Computed values

We ran SevenNet-l3i5 (machine-learned potential) on hexagonal Sc₂AlSb₃ in P6̄m2, #187 and found that its average volume per atom is 26 Å³ per atom. When hexagonal BiTaP₂Cl₂ in P6̄m2, #187 is calculated with r²SCAN+D3(BJ), the average volume per atom is 21 Å³ per atom. When ZnS in P3m1 (+1.6% uniaxial strain along [1-100]) is calculated with Stillinger-Weber (force field), the average volume per atom is 20 Å³ per atom. In the lab, unstrained ZnS (10-layer polytype, P63mc) shows a volume of 19.76 Å³/atom (diffraction). When orthorhombic IrMnO₄ in Cmmm, #65 is calculated with RPBE (remark: not the ground state), the average volume per atom is 10 Å³ per atom.